Calculated properties

La2Se3 (lanthanum(III) selenide) [Fddd] by DFT (r2SCAN) -> theoretical band gap 2.25 eV [experiment: La2Se3 (I-43d): band gap = 2.3 eV]
RbOsF6 [R-3m] by HSE12 -> bulk modulus 13 GPa
Cu4ZrS4 [I-42m] by DFT (PBEsol) -> static permittivity 10.4
CdS2Sc [R-3m] by DFT (PBEsol) -> elastic constant C13 31.82 GPa, elastic constant C33 97.19 GPa, elastic constant C44 24.83 GPa, Drude plasma energy (mean over directions) 3.348 eV, Drude plasma energy (in the basal plane) 2.595 eV, Drude plasma energy (along c) 4.491 eV
MoTi7 [P4/mmm] by hybrid DFT (HSE06) -> lowest optical phonon at the zone centre (negative if imaginary) -267.5 cm⁻¹
ZrIn2Al [I4/mmm] by DFT (r2SCAN) -> density 6.998 g/cm³, mean distance to the nearest neighbour 2.927 Å, lattice constant a 4.139 Å, lattice constant c 9.634 Å, mean distance from the Al site to its 12 nearest neighbours 3.093 Å
CGe3NbSi3 [Pmm2] by GFN1-xTB (tight binding) -> volume 19.8 Å³ per atom
As2STe2 [R-3m] by ωB97X -> theoretical smallest direct gap 5.242 eV
CCl6Ga4O [R3m] by HSE06+D3(BJ) -> theoretical band gap 3.61 eV
CoNi2Pt6Zn3 [C2/m] by PBEsol+DMFT -> largest lasting moment of a d shell in the paramagnet 1.579 μB, largest instantaneous moment of a d shell 1.872 μB, mass enhancement of the quasiparticles 3.133
2H-SnS2 [P-3m1], +1.6% uniaxial strain along [11-20] by vdW-DF2 -> volume 26.1 Å³ per atom
Li3As (lithium arsenide) [Fm-3m] by DFT (r2SCAN) -> volume 14.0 Å³ per atom [experiment: Li3As (P63/mmc): volume = 16.27 Å³/atom (diffraction)]
CsRbTeZn [F-43m] by DFT (PBEsol) -> theoretical band gap 1.71 eV
Cu2LiS4Sb [I-42m] by hybrid DFT (HSE06) -> mean electron mass 0.27 electron masses
In2S2Se2Sr [Cccm] by DFT (r2SCAN) (remark: without LO-TO splitting) -> top optical phonon 344 cm⁻¹
AsCd2Ge2P3 [C2] by SevenNet-l3i5+D3(BJ) (machine-learned potential) -> energy of formation -0.06 eV per atom
Rb2CaSnO4 [P2/m] by mBEEF (remark: doubtful) -> hole mass (harmonic mean over directions) 1.509 m_e
CuSO4 (copper sulfate) [I-4] by hybrid DFT (HSE06) -> energy of formation -1.20 eV per atom [experiment: CuSO4 (orthorhombic, Pnma): formation enthalpy = -771.4 kJ/mol]
AuPdPtSn2 [P3m1], in the PdAuNiSn2 lattice by DFT (PBEsol) (remark: without LO-TO splitting) -> top optical phonon 228 cm⁻¹
Al4GaP3Se3 [Pmm2] by rSCAN -> energy of formation -0.83 eV per atom
CLu4S3 [I4/mmm] by DFT (r2SCAN) -> resistivity from phonons at 300 K (in the basal plane) 21.61 μΩ cm, resistivity from phonons at 300 K (along c) 28.82 μΩ cm, electron-phonon coupling constant λ 0.461, electrons' mean free path at 300 K 7.016 nm
PtS [P42/mmc], -1.5% biaxial strain in the (100) plane by DFT (r2SCAN) -> energy relative to the unstrained cell 8.705 meV/atom, mean in-plane stress, positive in tension -5.027 GPa
Cu3As (tricopper arsenide) [Pm-3m] by r2SCAN+D3(BJ) (remark: doubtful) -> mean electronic relative permittivity 7.835, long-wavelength refractive index (mean over directions) 2.799
Ag2CsRbTe2 [P-3m1] by SevenNet-0+D3(BJ) (machine-learned potential) (remark: without LO-TO splitting) -> top optical phonon 134 cm⁻¹